Q: What does r2SCAN give for cobalt gallium arsenide (Co₅Ga₂As₂) [R-3m, no. 166]?
A: The largest atomic moment is 2.26 μB, the magnetisation is 0.65 T, the size of the spin polarisation at Fermi level is 63 % and the lead of parallel spins over the best other order is 5 meV per magnetic atom.

Task: estimate the r2SCAN result for strontium ruthenium oxide (Sr₆Ru₅O₁₈) [P2₁/c, no. 14] (remark: the magnetic order is undecided).
Answer: largest atomic moment 1.33 μB, magnetisation 0.00 T, size of the spin polarisation at Fermi level 0.00 % and lead of parallel spins over the best other order -44 meV per magnetic atom

Task: estimate the r2SCAN result for Fe₂MnSn intermetallic [Cmcm, no. 63].
Answer: largest atomic moment 3.47 μB, magnetisation 1.72 T, size of the spin polarisation at Fermi level 49 % and lead of parallel spins over the best other order 13 meV per magnetic atom
As measured, Fe2MnSn (P63/mmc) has a saturation moment per atom of 1.468 μB (polycrystal, 10 K).

Task: estimate the r2SCAN+rVV10 result for uranium nickel antimonide (U₃Ni₃Sb₄) [I-43d, no. 220] (remark: the magnetic order is undecided).
Answer: largest atomic moment 2.04 μB, magnetisation 0.11 T and lead of parallel spins over the best other order -4 meV per magnetic atom

Q: What does r2SCAN+rVV10 give for LiGdHg7Zn7Se8S8 [Cm] (remark: the magnetic order is undecided)?
A: The largest atomic moment is 6.96 μB.

Task: estimate the r2SCAN result for Fe₁₆MgSr₁₆Ba₇N₃₂ [Pm, no. 6].
Answer: largest atomic moment 1.79 μB and magnetisation 0.00 T

Task: estimate the r2SCAN result for CoCuZnGa intermetallic [F-43m, no. 216].
Answer: largest atomic moment 1.52 μB, magnetisation 0.00 T, size of the spin polarisation at Fermi level 0.00 % and lead of parallel spins over the best other order -16 meV per magnetic atom

Q: What does r2SCAN give for NaLiSr4Co16Al12Si4 [P4mm]?
A: The largest atomic moment is 0.65 μB, the magnetisation is 0.00 T and the size of the spin polarisation at Fermi level is 1 %.

Task: estimate the r2SCAN result for Ti₂ZnBi intermetallic [I4/mmm, no. 139].
Answer: largest atomic moment 0.97 μB, magnetisation 0.00 T, size of the spin polarisation at Fermi level 0.00 % and lead of parallel spins over the best other order -14 meV per magnetic atom

Q: What does r2SCAN give for Co15Pt5Cu3Ge [P-3m1] (remark: the magnetic order is undecided)?
A: The largest atomic moment is 2.06 μB, the magnetisation is 1.21 T, the size of the spin polarisation at Fermi level is 47 % and the lead of parallel spins over the best other order is 0.0 meV per magnetic atom.

Q: What does r2SCAN give for Al₂₀Ga₆NiNa₂O₄₁ [Cm, no. 8]?
A: The largest atomic moment is 1.62 μB, the magnetisation is 0.00 T and the lead of parallel spins over the best other order is -3 meV per magnetic atom.

Q: What does r2SCAN give for Ba7Sr16CdFe16N32 [P1]?
A: The largest atomic moment is 1.81 μB and the magnetisation is 0.00 T.

Task: estimate the r2SCAN result for Heusler MnCo₂Ge.
Answer: largest atomic moment 3.17 μB, magnetisation 1.27 T, size of the spin polarisation at Fermi level 80 % and lead of parallel spins over the best other order 150 meV per magnetic atom
In the lab, MnCo2Ge (Fm-3m) shows an ordered moment of 3.61 μB (for Mn, spin moment, neutron scattering) and a saturation magnetisation of 1.307 T (bulk).

Task: estimate the r2SCAN result for Cu3HfTa6O19 [P63/m] (remark: the magnetic order is undecided).
Answer: largest atomic moment 0.26 μB, magnetisation 0.03 T, size of the spin polarisation at Fermi level 100 % and lead of parallel spins over the best other order 0.0 meV per magnetic atom

Task: estimate the r2SCAN result for CaRuAl intermetallic [Imma, no. 74].
Answer: largest atomic moment 0.79 μB, magnetisation 0.16 T, size of the spin polarisation at Fermi level 5 % and lead of parallel spins over the best other order 17 meV per magnetic atom

Task: estimate the r2SCAN+rVV10 result for Ni5Al4Se12 [P2/m] (remark: the magnetic order is undecided).
Answer: largest atomic moment 1.12 μB, magnetisation 0.11 T and size of the spin polarisation at Fermi level 100 %

Task: estimate the r2SCAN result for iron titanium nitride (FeTiN₂) [Pnma, no. 62].
Answer: largest atomic moment 3.12 μB, magnetisation 0.00 T, size of the spin polarisation at Fermi level 0.00 % and lead of parallel spins over the best other order -59 meV per magnetic atom

Task: estimate the r2SCAN+U result for MnTiO4 [P42/m].
Answer: largest atomic moment 2.59 μB, magnetisation 0.00 T and lead of parallel spins over the best other order -22 meV per magnetic atom

Task: estimate the r2SCAN result for Fe2AlGe [Fm-3m].
Answer: largest atomic moment 1.17 μB, magnetisation 0.00 T, size of the spin polarisation at Fermi level 0.00 % and lead of parallel spins over the best other order -18 meV per magnetic atom

Task: estimate the r2SCAN result for lead technetium oxide (PbTcO₃) [P31c, no. 159].
Answer: largest atomic moment 1.44 μB, magnetisation 0.00 T and lead of parallel spins over the best other order -216 meV per magnetic atom

Task: estimate the r2SCAN result for MoZn4In8Sn3P15O [Pm] (remark: the magnetic order is undecided).
Answer: largest atomic moment 0.49 μB, magnetisation 0.02 T and lead of parallel spins over the best other order 1 meV per magnetic atom

Q: What does r2SCAN+U give for nickel platinum oxide (NiPtO₃) [R-3, no. 148]?
A: The largest atomic moment is 1.66 μB, the magnetisation is 0.00 T and the lead of parallel spins over the best other order is -4 meV per magnetic atom.

Q: What does r2SCAN give for silver niobium oxide (AgNb₂O₆) [Immm, no. 71]?
A: The largest atomic moment is 0.42 μB, the magnetisation is 0.00 T and the lead of parallel spins over the best other order is -25 meV per magnetic atom.

Task: estimate the r2SCAN+U result for SrNiO₃ (strontium nickelate) [C2/m, no. 12] (remark: the magnetic order is undecided).
Answer: largest atomic moment 0.80 μB, magnetisation 0.00 T and lead of parallel spins over the best other order 0.0 meV per magnetic atom

Task: estimate the r2SCAN result for cobalt chromium germanide (Co₂CrGe) [Fm-3m, no. 225].
Answer: largest atomic moment 2.16 μB, magnetisation 1.01 T, size of the spin polarisation at Fermi level 98 % and lead of parallel spins over the best other order 96 meV per magnetic atom

Task: estimate the r2SCAN result for beta''-alumina-type Al₁₀NiNa₂O₁₇.
Answer: largest atomic moment 1.63 μB, magnetisation 0.00 T and lead of parallel spins over the best other order -4 meV per magnetic atom

Task: estimate the r2SCAN result for Cu₃Gd₁₁CeSrO₂₄ [P1, no. 1] (remark: the magnetic order is undecided).
Answer: largest atomic moment 6.86 μB, magnetisation 0.15 T and lead of parallel spins over the best other order -3 meV per magnetic atom

Q: What does r2SCAN give for TcNb₇Cu₂O₂₀F [Cm, no. 8]?
A: The largest atomic moment is 1.57 μB, the magnetisation is 0.00 T and the lead of parallel spins over the best other order is -4 meV per magnetic atom.

Task: estimate the r2SCAN+rVV10 result for thallium silver uranium sulfide (TlAgUS₃) [Cmcm, no. 63].
Answer: largest atomic moment 1.92 μB, magnetisation 0.16 T and lead of parallel spins over the best other order 1 meV per magnetic atom

Q: What does r2SCAN give for MnGa₄ intermetallic [Im-3m, no. 229]?
A: The largest atomic moment is 1.90 μB, the magnetisation is 0.00 T, the size of the spin polarisation at Fermi level is 0.00 % and the lead of parallel spins over the best other order is -148 meV per magnetic atom.
Experiment gives it an ordered moment of 0.8 μB (for Mn, at 1.5 K, by neutron powder diffraction, on a polycrystal).

Task: estimate the r2SCAN+rVV10 result for RhPt2 [I4/mmm].
Answer: largest atomic moment 1.12 μB, magnetisation 0.51 T, size of the spin polarisation at Fermi level 12 % and lead of parallel spins over the best other order 7 meV per magnetic atom

Q: What does r2SCAN give for MnCo intermetallic [Cmmm, no. 65]?
A: The largest atomic moment is 3.49 μB, the magnetisation is 0.00 T, the size of the spin polarisation at Fermi level is 0.00 % and the lead of parallel spins over the best other order is -110 meV per magnetic atom.